With HSE06@PBE, we obtain for Li6S2HI (space group C2, no. 5) (biaxial ε∥ = +1.5%, (001) plane) a calculated direct band gap of 4.718 eV.
Calculations on Cs2Se (space group P63/mmc) (at 0.5 GPa) with PET-OMAD-S (machine-learned potential) (remark: without LO-TO splitting) yield a highest-frequency Γ mode without LO–TO splitting of 114 1/cm.
Calculations on GeSi3C6 (space group Cm, no. 8) with MACE-MPA-0 (machine-learned potential) (remark: doubtful: this method may have relaxed the cell to another structure than the given one) yield a lowest ω_opt(Γ) (< 0 if imaginary) of 94.91 1/cm.
With r²SCAN, we obtain for ZrCs2Br3I3 (space group R3m, no. 160) (biaxial ε∥ = +2%, (0001) plane) a cell volume per atom of 43 Å³/atom.
With GGA-PBEsol, we obtain for alpha′-CoFe a net magnetic moment μ of 2.2 μ_B/atom. Experiment gives it a saturation moment per atom of 2.42 μB (ordered alloy).
With GGA-PBE, we obtain for cubic perovskite CsCaCl3 (space group Pm-3m) a calculated direct band gap of 5.558 eV.
Calculations on Pb3SeTe2 (space group P-3m1, no. 164) with MS2 yield a cell volume per atom of 32 Å³/atom.
Calculations on PdPtSi2 (space group P21/m, no. 11) with PET-OMat-S (machine-learned potential) yield a lowest ω_opt(Γ) (< 0 if imaginary) of 45.08 1/cm.
With GGA-PBEsol, we obtain for Pt3TiSi3Ge (space group Pm, no. 6) (uniaxial [010] strain of +1%) a lattice parameter a of 5.569 Å, a b of 3.605 Å, a unit-cell edge length c of 6.148 Å, a ρ_calc of 10.63 g/cm3, an average nearest-neighbor distance ⟨dNN⟩ of 2.448 Å and a shortest Ti–neighbor distance in the first coordination shell of 2.517 Å.
Calculations on AlGa3AsSb3 (space group R3m, no. 160) (biaxial ε∥ = +1.5%, (0001) plane) with BLYP+D3 (remark: doubtful: the gap is so narrow that the bands may be crossed or inverted) yield a calculated band gap Eg of 0.1 eV.
Calculations on MoV2NbS6 (space group R3, no. 146) with GGA-PBEsol yield a cell volume per atom of 16 Å³/atom.
With GGA-PBEsol, we obtain for Mo2Ti2C3 (space group R3m, no. 160) (+2% biaxial strain parallel to (0001), zero out-of-plane strain) an average nearest-neighbor distance ⟨dNN⟩ of 2.133 Å, a shortest Mo–neighbor distance in the first coordination shell of 2.157 Å and a longest Mo bond length in the first coordination shell of 2.232 Å.
With DFT-LDA, we obtain for Mo2TaS3Se3 (space group P3m1, no. 156) a density of states within about 0.2 eV of the Fermi energy of 0.270 states/eV per atom.
Calculations on Si6CGe5 (space group P3m1, no. 156) (biaxial ε∥ = -3%, (0001) plane) with GGA-PBEsol yield a density of states within about 0.4 eV of the Fermi energy of 0.114 states/eV per atom and an average in-plane stress (tensile positive) of -6.137 GPa.
With HSE, we obtain for Cd8Se3Te5 (space group Pm, no. 6) (Pm chemical order, 50% hetero-pairs) a calculated direct band gap of 1.256 eV.
With r2SCAN0, we obtain for tetragonal TiBaO3 (8 GPa) a calculated direct band gap of 4.504 eV. When TiBaO3 (tetragonal, P4mm) at ambient pressure is measured, the smallest direct gap is 3.13 eV (single crystal, 298 K, from k^2 extrapolation, optical absorption edge).
With MACE-MPA-0 (machine-learned potential), we obtain for Pt2GeSi (space group Pmc21) a B0 of 166 GPa.
Calculations on wurtzite ZnTe with GGA-PBEsol yield a lattice parameter a of 4.279 Å, a unit-cell edge length c of 7.043 Å, a ρ_calc of 5.739 g/cm3 and an average nearest-neighbor distance ⟨dNN⟩ of 2.626 Å. In the lab, it shows a = 4.31, c = 7.09 Å (wurtzite, 298 K). In the lab, ZnTe (cubic, F-43m) shows a density of 5.636 g/cm³ (single crystal, 298 K).
Calculations on TaLaCa2O6 (space group Pmm2, no. 25) (2 GPa) with r²SCAN yield a cell volume per atom of 16 Å³/atom.
Calculations on ZnNaO4 (space group P2/m, no. 10) (uniaxial [010] strain of -0.75%) with PET-OMat-S (machine-learned potential) yield a ΔE vs. the undeformed cell of 0.180 meV atom⁻¹ and an axial stress under uniaxial loading (tensile positive) of -0.658 GPa.
Calculations on CoFeLa2Si2 (space group P-4m2, no. 115) (biaxial ε∥ = -0.5%, (100) plane) with r²SCAN yield a density of states within about 0.2 eV of the Fermi energy of 0.493 states/eV per atom.
With HSE06@PBE, we obtain for ZnAl2O4 spinel (space group Fd-3m) (-2.4% biaxial strain in the (001) plane) a calculated band gap Eg of 6.2 eV.
With GGA-PBE, we obtain for LiNa5S6 (space group Amm2, no. 38) a cell volume per atom of 22 Å³/atom.
Calculations on FeNi (space group Pm-3m, no. 221) with GGA-PBEsol yield a cell volume per atom of 11 Å³/atom. Measurements on FeNi (P4/mmm) find a volume of 11.49 Å³/atom (diffraction).
Calculations on LiSrV2F11 (space group I4/m) with r²SCAN yield a net magnetic moment μ of 0.0 μ_B/atom.
Calculations on wurtzite LiBr with WC yield a calculated band gap Eg of 4.8 eV. Experiment gives LiBr (NaCl structure, Fm-3m) a band gap of 7.6 eV.
Calculations on GeSiO4 (space group P321, no. 150) with GGA-PBEsol yield a ΔHf of -2.2 eV atom⁻¹.
With GGA-PBEsol, we obtain for hexagonal Y2O3 (space group P-3m1, no. 164) (biaxial ε∥ = +1%, (10-10) plane) a cell volume per atom of 13 Å³/atom. In the lab, unstrained Y2O3 (Ia-3) shows a volume of 14.81 Å³/atom (diffraction).
With GGA-PBE, we obtain for Ni3Rh4Fe7 (space group Pm, no. 6) a density of states within about 0.4 eV of the Fermi energy of 1.063 states/eV per atom, a spin polarization around the Fermi energy of -6.74 % and a max. atomic spin moment ms of 2.646 μ_B.
Calculations on Pt4SiGe3 (space group Pm, no. 6) (biaxial ε∥ = -1.2%, (001) plane) with GGA-PBE yield a lattice parameter a of 5.470 Å, a b of 3.730 Å, a unit-cell edge length c of 7.250 Å, a ρ_calc of 11.65 g/cm3, an average nearest-neighbor distance ⟨dNN⟩ of 2.450 Å and a shortest Si–neighbor distance in the first coordination shell of 2.376 Å.
With GGA-PBEsol, we obtain for CuAl (space group R-3m, no. 166) (biaxial ε∥ = -2%, (0001) plane) a cell volume per atom of 13 Å³/atom. Measurements on unstrained CuAl (C2/m) find a volume of 14.03 Å³/atom (diffraction).
Calculations on AgLiCs2Cl4 (space group P4mm, no. 99) with PW91 yield an average electron effective mass of 0.39 m0.